DFT results

- EuB6 (space group Pm-3m): PBEsol a 4.127 angstrom, density ρ 5.124 g/cm^3, average nearest-neighbour interatomic distance 1.853 angstrom, shortest interatomic contact 1.657 angstrom [experiment: a = 4.178 Å (CaB6 type, varies with boron content), density 4.94 g/cm³ (300 K, pycnometric)]
- HfSTe (space group P3m1, #156): r2SCAN+D3(BJ) a 3.789 angstrom, lattice constant c 6.364 angstrom
- fcc Rh: PBE a 3.829 angstrom, density ρ 12.17 g/cm^3, average nearest-neighbour interatomic distance 2.708 angstrom, shortest interatomic contact 2.708 angstrom [experiment: a = 3.804 Å (fcc), density 12.41 g/cm³ (wrought metal)]
- In3SbS2Se4 (space group Cm): PBE+D3(BJ) a 6.907 angstrom, lattice constant b 3.919 angstrom, lattice constant c 18.56 angstrom, β (conventional cell) 90.42 °
- MoReSn2S8 (space group Pmm2, #25), point defect Sb_Sn (site 2 of 2), substitution level 1/4: PBE+D3(BJ) a 3.299 angstrom, lattice constant b 11.73 angstrom, lattice constant c 6.226 angstrom, ⟨dNN⟩ (dopant site, 6-fold coordination) 2.654 angstrom, volume change per atom -0.314 %
- CsRbFCl (space group P4mm, #99): PBE a 4.460 angstrom, lattice constant c 7.162 angstrom
- Na2Cu2TeO6 (space group C2/m, #12): r2SCAN a 5.774 angstrom, lattice constant b 8.648 angstrom, lattice constant c 5.943 angstrom [experiment: a = 5.706, b = 8.675, c = 5.938 Å (single crystal, single-crystal X-ray diffraction, on the paper's own axes)]
- diamond-cubic Ge (space group Fd-3m), B substituting for Ge, 1 in 32: PBE a 5.698 angstrom, ⟨dNN⟩ (dopant site, 4-fold coordination) 2.155 angstrom, volume change per atom -3.561 %
- Cd5SeTe4 (space group R3m), Bi substituting for Te (site 1 of 4), 1 in 16: PBE a 4.616 angstrom, lattice constant c 56.95 angstrom, ⟨dNN⟩ (dopant site, 4-fold coordination) 2.891 angstrom, volume change per atom 0.369 %
- B2NP (space group P3m1, #156): PBE a 2.896 angstrom, lattice constant c 4.870 angstrom, density ρ 3.126 g/cm^3, average nearest-neighbour interatomic distance 1.699 angstrom, shortest interatomic contact 1.600 angstrom
- Nb2O5 (space group Pbam, #55), point defect N_O (site 3 of 3), substitution level 1/20: PBEsol a 5.796 angstrom, lattice constant b 12.19 angstrom, lattice constant c 3.605 angstrom, ⟨dNN⟩ (dopant site, 2-fold coordination) 1.955 angstrom, volume change per atom 5.758 %
- LiSbS2 (space group C2/c): PBEsol a 7.590 angstrom, lattice constant b 7.597 angstrom, lattice constant c 6.648 angstrom [experiment: a = 8.021, b = 7.924, c = 6.699 Å (293 K, powder X-ray diffraction, on the paper's own axes)]
- Ti4Ru5Ni (space group P4/mmm, #123), point defect Fe_Ru (next to 4 Ni, 6 Ru and 4 Ti), with 10% iron: PBEsol a 3.046 angstrom, lattice constant c 14.71 angstrom, ⟨dNN⟩ (dopant site, 14-fold coordination) 2.730 angstrom, volume change per atom -0.667 %
- ordered Sn0.5Ge0.5 (space group P6_3mc, #186): PBE a 4.385 angstrom, lattice constant c 7.198 angstrom, density ρ 5.301 g/cm^3, average nearest-neighbour interatomic distance 2.687 angstrom, average nearest-neighbor distance around Sn (CN = 4) 2.690 angstrom
- Cr2O3 (space group R-3c, #167), point defect Mn_Cr, substitution level 1/16: r2SCAN a 4.959 angstrom, lattice constant c 13.67 angstrom, ⟨dNN⟩ (dopant site, 6-fold coordination) 2.013 angstrom, volume change per atom 0.243 %
- B1 LiCl: PBE a 5.142 angstrom, density ρ 2.071 g/cm^3, average nearest-neighbour interatomic distance 2.571 angstrom, shortest interatomic contact 2.571 angstrom [experiment: a = 5.143 Å (rock salt, X-ray diffraction), density 2.07 g/cm³ (rock-salt)]
- rock-salt TiN (space group Fm-3m), Sn substituting for Ti, 1 in 16: PBE a 4.283 angstrom, ⟨dNN⟩ (dopant site, 6-fold coordination) 2.166 angstrom, volume change per atom 2.415 %
- cubic CdF2: PBEsol a 5.384 angstrom, density ρ 6.402 g/cm^3, average nearest-neighbour interatomic distance 2.331 angstrom, shortest interatomic contact 2.331 angstrom [experiment: a = 5.39 Å (cF12), density 6.33 g/cm³ (298 K)]
- CrMnSe2 (space group P-3m1): PBE (remark: not the ground state) a 3.801 angstrom, lattice constant c 5.902 angstrom, density ρ 5.955 g/cm^3, average nearest-neighbour interatomic distance 2.630 angstrom, shortest interatomic contact 2.615 angstrom
- ordered In0.5Ga0.5Sb (space group C2, #5), point defect Se_Sb (site 1 of 6), with 16.7% selenium: PBEsol a 14.05 angstrom, lattice constant b 6.277 angstrom, lattice constant c 8.957 angstrom, ⟨dNN⟩ (dopant site, 4-fold coordination) 2.680 angstrom, volume change per atom -0.587 %
- InSb (space group P3m1, #156), point defect O_Sb, substitution level 1/18: PBEsol a 4.546 angstrom, lattice constant c 7.459 angstrom, ⟨dNN⟩ (dopant site, 4-fold coordination) 2.323 angstrom, volume change per atom -3.845 %
- Mo4S5Se3 (space group P3m1): PBE+D3(BJ) a 3.195 angstrom, lattice constant c 24.66 angstrom
- ordered Zr0.5Ti0.5Si (space group P2_1/m, #11): PBEsol a 5.140 angstrom, lattice constant b 3.696 angstrom, lattice constant c 6.737 angstrom, density ρ 5.069 g/cm^3, average nearest-neighbour interatomic distance 2.529 angstrom, β (conventional cell) 91.25 °
- Ga2AlP3 (space group P-1, #2): PBE a 3.887 angstrom, lattice constant b 6.856 angstrom, lattice constant c 10.27 angstrom